[HSE] rhombohedral ordered CdBeS1.5Se0.5 (R3m), -1.5% strain applied along the [1-100] axis: theoretical bandgap = 2.57 eV
[GGA-PBEsol] cubic Sr2Sn (Fm-3m) (remark: without LO-TO splitting): top zone-centre optical mode = 112 cm-1
[DFT-LDA] orthorhombic Ga2AlPN2 (Imm2): electronic DOS in a window of about ±0.2 eV centered on the Fermi energy = 0.051 states/eV per atom
[r²SCAN] trigonal CaMg2PAs (P3m1): Debye temperature (elastic) = 452.1 K
[GGA-PBEsol] cubic MgZrIrRh (F-43m): formation enthalpy = -0.75 eV per atom
[PET-OMAD-S (machine-learned potential)] monoclinic Al2NP (Cm), -1% strain applied along the [100] axis: volume per atom = 14.6 Å3/atom
[r²SCAN] orthorhombic TaWMoSi6 (Fmm2): intrinsic resistivity at 300 K = 19.6 μΩ-cm
[M08-SO] rhombohedral MgMnC2O6 (R-3), biaxial ε∥ = -0.5%, (10-10) plane: largest local spin magnetic moment μ_spin = 4.596 Bohr magnetons
[GGA-PBEsol] monoclinic Hf2VCN2 (Cm) (remark: without LO-TO splitting): top zone-centre optical mode = 633 cm-1
[HSE06+D3(BJ)] HfZr2S2Se4 (P3m1), at 3 GPa: theoretical lowest direct bandgap = 1.465 eV
[HSE] monoclinic YScAu4 (C2/m) (remark: without LO-TO splitting): top zone-centre optical mode = 238 cm-1
[GGA-PBEsol] rhombohedral Ta2SiC (R-3m), lattice fixed to that of Ta2GaC: basal-plane ρλ = 7.814 10⁻¹⁶ Ω m², product of resistivity and electron mean free path along the c direction = 7.090 10⁻¹⁶ Ω m²
[HSEsol] PbGeSi3 (R3m): theoretical bandgap = 0.00 eV
[GGA-PBEsol] rhombohedral TiN (R3m): electronic DOS in a window of about ±0.2 eV centered on the Fermi energy = 0.201 states/eV per atom, average Fermi velocity = 2.735 10⁵ m/s, polarization-averaged intraband plasma energy = 1.947 eV, intraband plasma energy for polarisation parallel to the basal plane = 2.068 eV, c-axis unscreened plasma energy = 1.679 eV, directionally averaged resistivity–mean free path product = 37.20 10⁻¹⁶ Ω m² [expt.: TiN (Fm-3m): plasma energy 7 eV]
[DFT-LDA] cubic Na3YO3 (Pm-3m), lattice fixed to that of Na3LaO3: theoretical bandgap = 1.61 eV
[PET-MAD-S 1.6 (machine-learned potential)] rhombohedral InB4NP4 (R3m), lattice fixed to that of InB4NAs4 (remark: without LO-TO splitting): top zone-centre optical mode = 816 cm-1
[TASK] trigonal Rb2LiRhBr6 (P-3m1), +2% strain applied along the [11-20] axis: theoretical lowest direct bandgap = 1.938 eV
[r²SCAN] orthorhombic AgInSeTe (I212121): volume per atom = 31.0 Å3/atom
[r²SCAN] rhombohedral BiAlF6 (R-3), lattice fixed to that of BiGaF6: avg. NN distance rNN = 1.873 Å, average of the 6 shortest interatomic distances from the Al site = 1.814 Å
[DFT-LDA] rhombohedral K2PbGeBr6 (R3), 3 GPa (remark: doubtful: it relaxed to a cell whose proportions differ from the given one's by over 8%): volume per atom = 28.8 Å3/atom
[TASK] tetragonal MgGeP2 (I-42d), +2.4% uniaxial deformation along [001], cell otherwise fixed: theoretical bandgap = 2.26 eV [expt.: unstrained MgGeP2 (sphalerite, F-43m): band gap 2.0 eV]
[HSE] full-Heusler Co2MnGa, biaxial ε∥ = -2%, (111) plane (remark: doubtful; without LO-TO splitting): top zone-centre optical mode = 274 cm-1 [expt.: Co2MnGa (Fm-3m): highest zone-centre phonon 260 cm⁻¹ (film, room-temperature infrared reflectance and transmittance)]
[SG4] MgBePb2P2As2 (P1): volume per atom = 24.3 Å3/atom
[HSE] rhombohedral NbMo4 (R-3m): volume per atom = 15.8 Å3/atom